Calculated properties

Formula  Space group  Functional  Result  experimental value
Pd2MnSn  Fm-3m  LAK  Mn spin magnetic moment m_s 4.30 μ_B  ordered moment = 4.23 μB (for Mn, magnetic and neutron diffraction study)
alpha-pentatantalum trisilicide  I4/mcm, tetragonal  revTPSS  ΔE_f -0.71 eV per atom  formation enthalpy = -335 kJ/mol (298 K)
orthorhombic IrGe  Pnma, orthorhombic  r2SCAN+D3  volume per atom 15.4 Å³ per atom  volume = 15.37 Å³/atom (diffraction)
rhombohedral NaYbS2  R-3m, rhombohedral  BEEF-vdW  Yb spin magnetic moment m_s 0.48 μ_B  -